Computed values

With r2SCAN, we obtain for 1T-titanium ditelluride (P-3m1, no. 164) a volume of 28.8 Å³ per atom. In experiments on it, the volume is 26.76 Å³/atom (diffraction). With r2SCAN, we obtain for cubic V6RhCu (Pm-3, no. 200) a shear modulus of 97 GPa and a Young's modulus of 254 GPa.